With PBE+D3(BJ), we obtain for WTe2 (Pmn2_1) a volume of 24.5 Å³/atom.

With DFT (PBEsol), we obtain for TiRhCoAl (P4mm) a volume of 12.9 Å³/atom.

Calculations on NbBiCl (P3m1) with DFT-LDA yield a volume of 22.3 Å³/atom.

Calculations on Hf2TaNbN4 (Pmm2) with r2SCAN meta-GGA yield a volume of 11.1 Å³/atom.

Calculations on Ga2SeS (P3m1) with PBEsol+D3(BJ) yield a volume of 21.8 Å³/atom.

With DFT (PBEsol), we obtain for PdNiGe2 (Pmn2_1) a volume of 14.5 Å³/atom.

Calculations on PbSiC2 (P-4m2) with PET-OMat-S (machine-learned potential) yield a volume of 14.1 Å³/atom.

With DFT (PBEsol), we obtain for Ge (I4_1/amd) a volume of 23.5 Å³/atom. Experiment gives Ge (Fd-3m) a volume of 22.63 Å³/atom (298 K, diffraction).

Calculations on InGaAsSb (R3m) with PET-OMat-S (machine-learned potential) yield a volume of 29.8 Å³/atom.

Calculations on BaTiTe3 (P6_3/mmc) with DFT (PBE) yield a volume of 32.3 Å³/atom.

Calculations on Sb4Se3Te3 (Pm) with MACE-MPA-0+D3(BJ) (machine-learned potential) yield a volume of 30.4 Å³/atom.

Calculations on geikielite (MgTiO3) with MACE-MPA-0 (machine-learned potential) yield a volume of 10.6 Å³/atom. When it is measured, the volume is 10.26 Å³/atom (diffraction).

Calculations on Mo3Al3Si2Ge (C2) with r2SCAN meta-GGA yield a volume of 14.4 Å³/atom.

Calculations on WMoN (Imma) with DFT (PBE) yield a volume of 12.3 Å³/atom.

Calculations on SbAsO4 (P2_1/m) with r2SCAN+D3(BJ) yield a volume of 14.6 Å³/atom. In experiments on SbAsO4 (P21/m), the volume is 14.65 Å³/atom (diffraction).

Calculations on In2GaAlSe4S2 (P1) with PET-OMat-S (machine-learned potential) yield a volume of 22.9 Å³/atom.